Calculated properties

According to DFT-PBEsol, monoclinic Ag2CO3 (-2.4% strain applied along the [010] axis) has a theoretical band gap of 0.50 eV. In the lab, unstrained Ag2CO3 (monoclinic, P21/m) shows a band gap of 2.5 eV.
According to DFT-PBE, Al2As3In5P4 [R3m] (remark: doubtful: the gap is so narrow that the bands may be inverted) has an electron effective mass of 0.04 m_0.
According to DFT-PBEsol, Al2GaInN4 [Pm] (-0.75% strain applied along the [100] axis) (remark: without LO-TO splitting) has a highest optical phonon frequency at Γ of 726 cm⁻¹.
At the mBJ level, Sr2HfZrO6 [P4/mmm] (remark: doubtful) shows a reciprocal of the direction-averaged inverse hole effective mass of 1.515 m_0.
According to DFT-PBEsol, FeCoB [Ima2] (+1.5% biaxial strain in the (001) plane) has a density of states within about 0.2 eV of the Fermi energy of 0.734 states/eV per atom, a spin polarization around the Fermi energy of -25.69 %, a maximum local spin moment of 1.985 μ_B, an E_strained − E_unstrained of 5.357 meV per atom and an average of the two in-plane principal stresses (tension taken as positive) of 6.720 GPa.
At the PET-OMat-S (machine-learned potential) level, Hf2Ti3N5 [I4/mmm] shows a volume of 10.6 Å³ per atom.
According to DFT-PBEsol, NiAg2Cu4 [I4mm] (-1.5% biaxial strain in the (001) plane) has a theoretical band gap of 0.00 eV.
At the DFT (LDA) level, BP [P-6m2] shows a volume of 15.5 Å³ per atom. In experiments on BP (F-43m), the volume is 11.77 Å³/atom (diffraction).
At the DFT-PBEsol level, CrLa2MnS6 [Fm-3m] (at the lattice parameters of La2TiMnS6) shows a mean nearest-neighbour distance of 2.486 Å and an average distance from the Cr site to its 6 nearest neighbors of 2.303 Å.
At the MACE-MPA-0 (machine-learned potential) level, CdCuO6Sn2 [R3] (external pressure of 10 GPa) shows a volume of 11.8 Å³ per atom.
At the DFT-r2SCAN level, L10 PdAu [P4/mmm] shows a volume of 16.2 Å³ per atom.
According to Tersoff (force field), GeSi3 [Cm] (+1% uniaxial strain along [001]) has an E_strained − E_unstrained of 0.627 meV per atom and a uniaxial stress σ (positive in tension) of 0.880 GPa.
At the PET-OMAD-S (machine-learned potential) level, PbSZr [P4/nmm] (biaxially strained by -1.5% in the (001) plane) shows an E_strained − E_unstrained of 6.764 meV per atom and an average of the two in-plane principal stresses (tension taken as positive) of -3.574 GPa.
At the LAK level, a 2D form of CdF4Zn shows a VBM depth below vacuum of 9.17 eV.
At the MEAM (force field) level, MnFeNi6 [P4/mmm] shows a C44 of 100.8 GPa, a Hill-averaged Poisson ratio of 0.305, a longitudinal wave speed cL in a polycrystal of 5.830 km s⁻¹, a transverse sound velocity vt of the polycrystalline aggregate of 3.088 km s⁻¹ and an elastic-constant Debye temperature TD of 458.3 K.
At the DFT (LDA) level, MnFe2 [P-3m1] (remark: without LO-TO splitting) shows a highest optical phonon frequency at Γ of 303 cm⁻¹.